DFT results

TiO$_{2}$ (space group P3$_{2}$21)
functional: LDA
enthalpy of formation: -3.2 eV/atom
experiment: TiO2 (phase not stated): formation enthalpy = -944.7 kJ/mol (298 K)

In$_{2}$Cu$_{3}$Ni (space group P$\bar{3}$m1), biaxially strained by +2.4% in the (10$\bar{1}$0) plane
functional: MACE-MPA-0 (machine-learned potential)
atomic volume: 15 Å3/atom

K2MgGeS4 (space group I-42m)
functional: PBEsol
average electron effective mass: 0.66 m_e

MoTa$_{2}$ZrB$_{4}$ (space group Pmm2)
functional: PBEsol
Debye temperature from elastic wave velocities: 633.9 K

LaYS2 (space group P4/mmm)
functional: MACE-MPA-0 (machine-learned potential)
remark: without LO-TO splitting
top zone-centre optical mode: 266 1/cm

Cu$_{2}$NaKSe$_{2}$ (space group P$\bar{3}$m1)
functional: PBEsol
Hill-averaged shear modulus G$_{H}$: 24.46 GPa
VRH Young's modulus: 61.50 GPa
elastic stiffness c11: 121.1 GPa
elastic stiffness c12: 49.25 GPa
elastic stiffness c13: 15.91 GPa
elastic stiffness c33: 41.85 GPa

AgPt$_{7}$ (space group Fm$\bar{3}$m)
functional: r2SCAN
unit-cell edge length a: 7.902 Å
calculated density: 19.83 g cm⁻³
average distance from each atom to its closest neighbor: 2.794 Å

CrMo$_{2}$VO$_{6}$ (space group R3)
functional: r2SCAN
remark: doubtful: the cells may be in different spin or electronic states, so their differences needn't come from the stated change
unit-cell edge length a: 4.644 Å
c-axis length: 15.71 Å
calculated density: 6.637 g cm⁻³
average distance from each atom to its closest neighbor: 1.981 Å

B2 FeCo
functional: r2SCAN
net magnetic moment μ: 2.4 μ_B/atom
experiment: saturation moment per atom = 2.35 μB (CuZn type, 0 K, ordered state)

ReW$_{2}$TaP$_{4}$ (space group P$\bar{6}$m2)
functional: PET-OMat-S (machine-learned potential)
Hill-averaged shear modulus G$_{H}$: 125.5 GPa
VRH Young's modulus: 317.0 GPa
elastic stiffness c11: 322.9 GPa
elastic stiffness c12: 137.9 GPa
elastic stiffness c13: 157.9 GPa
elastic stiffness c33: 498.0 GPa

Li$_{2}$Cs$_{3}$I$_{5}$ (space group Imm2)
functional: PBEsol
enthalpy of formation: -1.6 eV/atom

zinc-blende BP (space group F$\bar{4}$3m), -1.2% uniaxial strain parallel to [001]
functional: PET-OMAD-S (machine-learned potential)
strain-induced change in total energy: 1.315 meV/atom
applied uniaxial stress (σ > 0 for tension): -3.045 GPa

ZnPdLaGe$_{2}$ (space group I$\bar{4}$m2), biaxially strained by -1% in the (110) plane
functional: HSE06
lowest zone-center optical phonon frequency (negative if imaginary): 44.47 1/cm

beta-Y$_{2}$Si$_{2}$O$_{7}$ (space group C2/m), +2% biaxial (001) strain at constant perpendicular cell length
functional: PBEsol
strain-induced change in total energy: 10.56 meV/atom
mean in-plane normal stress in the tension-positive convention: 6.285 GPa

ZnGa2Se3Te (space group P1)
functional: r2SCAN
calculated density: 5.218 g cm⁻³
average distance from each atom to its closest neighbor: 2.462 Å
unit-cell edge length a: 5.678 Å
unit cell dimension b: 5.711 Å
c-axis length: 6.799 Å
average distance from Ga to its 4 nearest neighbors: 2.477 Å

Al$_{2}$MgTe$_{4}$ (space group P$\bar{4}$2m)
functional: PBEsol
bulk modulus B: 32 GPa

Al$_{3}$As$_{2}$Sb (space group I$\bar{4}$m2), biaxially strained by -3% in the (001) plane
functional: HSE06
theoretical smallest direct gap: 1.928 eV

Ca2CuO3 (space group Immm), -1% uniaxial strain along [100]
functional: HSE06
atomic volume: 12 Å3/atom
experiment: unstrained Ca2CuO3 (Immm): volume = 12.56 Å³/atom (diffraction)

InSbS$_{3}$ (space group Cmc2$_{1}$), +2.4% uniaxial strain parallel to [010]
functional: r²SCAN+D3(BJ)
atomic volume: 24 Å3/atom

In2Ga2TiN5 (space group R3m)
functional: PET-OMat-S (machine-learned potential)
Hill-averaged shear modulus G$_{H}$: 63.30 GPa
VRH Young's modulus: 165.2 GPa
elastic stiffness c11: 242.1 GPa
elastic stiffness c12: 89.65 GPa
elastic stiffness c13: 84.88 GPa
elastic stiffness c33: 268.6 GPa

Ga3P2Sb (space group I-4m2)
functional: PBEsol
lowest zone-center optical phonon frequency (negative if imaginary): 60.51 1/cm
lattice thermal conductivity at 300 K, averaged over x, y and z: 22.56 W/mK
κ$_{lat}$ ⊥ c at 300 K: 25.92 W/mK
average κ$_{L}$ at 300 K (isotopically pure): 23.40 W/mK

Bi$_{4}$CaSrO$_{8}$ (space group Cm), biaxially strained by +2.4% in the (100) plane
functional: r²SCAN+D3(BJ)
remark: without LO-TO splitting
top zone-centre optical mode: 688 1/cm

PtLa$_{2}$ (space group I4/mcm)
functional: vdW-DF-cx
atomic volume: 28 Å3/atom

ZnTi2Mo (space group P4/mmm)
functional: PBEsol
remark: doubtful
intraband plasma frequency ω$_{p}$ (E ∥ c): 4.203 eV